At the Stillinger-Weber (force field) level, sphalerite (ZnS) (+1.5% uniaxial strain along [001]) shows a volume of 19.8 Å³/atom. Measurements on unstrained ZnS (F-43m) find a volume of 19.84 Å³/atom (diffraction). According to rVV10, beta-PdZn (space group P4/mmm) has a resistivity times mean free path, ρλ (in the basal plane) of 15.58 10⁻¹⁶ Ω m² and a resistivity times mean free path, ρλ (along c) of 7.673 10⁻¹⁶ Ω m². According to AM05, W5Ti3 (space group R32) has a formation energy of 0.07 eV/atom. At the PBE+D3(BJ) level, Na$_{2}$HgO$_{2}$ (space group I4/mmm) (-3% biaxial strain in the (001) plane) shows an energy relative to the unstrained cell of 9.786 meV/atom and a mean in-plane stress, positive in tension of -3.449 GPa.